First-principles data

In₃Ga₄P₆As [No. 8], (100) plane strained biaxially by -0.75%; DFT-PBEsol; hole mass (harmonic mean over directions): 0.159 m_e; energy relative to the unstrained cell: 1.257 meV/atom; mean in-plane stress, positive in tension: -1.118 GPa
TlNbO₄ [No. 13]; DFT-r2SCAN (remark: doubtful); hole mass (harmonic mean over directions): 1.395 m_e
SiP₂O₆F₂ [No. 147], (0001) plane strained biaxially by +0.75%; r2SCAN+D3(BJ) (remark: doubtful); hole mass (harmonic mean over directions): 2.563 m_e
ZnPbSn₂O₆ [No. 146]; DFT-r2SCAN; hole mass (harmonic mean over directions): 1.807 m_e
CoGeF₄ [No. 15], at 3 gigapascals; DFT-PBEsol (remark: doubtful); hole mass (harmonic mean over directions): 3.649 m_e
Cd₃Mg₃S₂Te₄ [No. 6]; DFT-r2SCAN; hole mass (harmonic mean over directions): 0.398 m_e
rhombohedral BiFeO₃ [No. 161], (112̄0) plane strained biaxially by +2%; DFT-PBEsol; hole mass (harmonic mean over directions): 3.051 m_e; largest spin moment on one atom: 3.543 μB; energy relative to the unstrained cell: 4.561 meV/atom; mean in-plane stress, positive in tension: 2.946 GPa [measured: BiFeO3 (R3c): ordered moment = 3.9 μB (for Fe, give or take 0.2, including the spin that spreads onto neighbouring oxygen, at 5 K, by inelastic neutron scattering, on a single crystal)]
C₈H₆BrN₃O₂ [No. 2], (001) plane strained biaxially by +2.4%; r2SCAN+rVV10; hole mass (harmonic mean over directions): 2.247 m_e; energy relative to the unstrained cell: 0.918 meV/atom; mean in-plane stress, positive in tension: 0.527 GPa
COTe [No. 160], +2% uniaxial deformation along [112̄0]; vdW-DF-cx (remark: doubtful); hole mass (harmonic mean over directions): 1.614 m_e
Ga₇AlS₈ [No. 156]; DFT (LDA); hole mass (harmonic mean over directions): 0.487 m_e
Ge2C3 [C2/m]; MS0; hole mass (harmonic mean over directions): 0.269 m_e; median energy of the optical transitions: 6.040 eV
MgK₂SnS₄ [No. 111], with the lattice vectors of MgAg₂SnS₄; DFT-PBEsol; hole mass (harmonic mean over directions): 1.829 m_e
C₁₆H₄Cl₄N₄ [No. 2], at 1 gigapascals; r2SCAN+D3(BJ) (remark: doubtful); hole mass (harmonic mean over directions): 1.372 m_e
Be₂HgZn₂Se₅ [No. 160]; DFT-PBEsol; hole mass (harmonic mean over directions): 0.345 m_e
Zr₄Rh₄SbAs₃ [No. 215], -2.25% strain along [001], no Poisson relaxation; DFT-r2SCAN; hole mass (harmonic mean over directions): 0.351 m_e; energy relative to the unstrained cell: 7.559 meV/atom; uniaxial stress, positive in tension: -5.564 GPa
CH6BF4N3 [R3m], at 2 GPa; GAM; hole mass (harmonic mean over directions): 3.314 m_e
Mg₂Cu₄SiGeS₆Se₂ [No. 8], at 10 gigapascals; DFT-PBEsol; hole mass (harmonic mean over directions): 0.510 m_e
Sn₂Pt₂S₃Se₅ [No. 6]; r2SCAN+rVV10 (remark: doubtful); hole mass (harmonic mean over directions): 1.216 m_e
WMoO₆ [No. 65]; DFT-r2SCAN (remark: doubtful); hole mass (harmonic mean over directions): 1.870 m_e
LiSn2Cl5 [P1], +2% biaxial strain in the (001) plane; r2SCAN-L (remark: doubtful); hole mass (harmonic mean over directions): 1.246 m_e
Be₄CdTe₅ [No. 156]; DFT-r2SCAN; hole mass (harmonic mean over directions): 0.453 m_e
EuCuTeF [P4/nmm]; DFT-PBEsol (remark: doubtful); hole mass (harmonic mean over directions): 2.900 m_e
C₇H₅Br₂NO₂ [No. 2], -3% strain along [001], no Poisson relaxation; r2SCAN+rVV10; hole mass (harmonic mean over directions): 2.463 m_e; energy relative to the unstrained cell: 0.788 meV/atom; uniaxial stress, positive in tension: -0.774 GPa
C₃H₃BrN₂O₃ [No. 11]; rVV10 (remark: doubtful); hole mass (harmonic mean over directions): 2.891 m_e
CClN [I4mm], at 1.5 GPa; r2SCAN+D3(BJ); hole mass (harmonic mean over directions): 1.335 m_e; elastic constant C11: 14.12 GPa; elastic constant C12: 19.49 GPa; elastic constant C13: 4.55 GPa; elastic constant C33: 85.20 GPa
LiTlTiF₆ [No. 149]; DFT-PBEsol; hole mass (harmonic mean over directions): 1.212 m_e
K2NaLaF6 [I4/m], -0.75% biaxial strain in the (001) plane; DFT-r2SCAN (remark: doubtful); hole mass (harmonic mean over directions): 3.623 m_e
InGa₂Al₃P₆ [No. 146]; mBJ; hole mass (harmonic mean over directions): 0.390 m_e
Zn₂SiO₄ phase II, -3% uniaxial deformation along [001]; DFT (LDA); hole mass (harmonic mean over directions): 2.733 m_e
BaSr₂Ti₃O₉ [No. 164], +2.4% strain along [112̄0], no Poisson relaxation; DFT-r2SCAN (remark: doubtful: the result may have an error that comes from the set-up or the analysis); hole mass (harmonic mean over directions): 1.242 m_e
Sc₃Y₂Ga₂N₇ [No. 160]; DFT-PBEsol; hole mass (harmonic mean over directions): 0.559 m_e
Y₂SeH₄ [No. 166]; MGGAC; hole mass (harmonic mean over directions): 0.177 m_e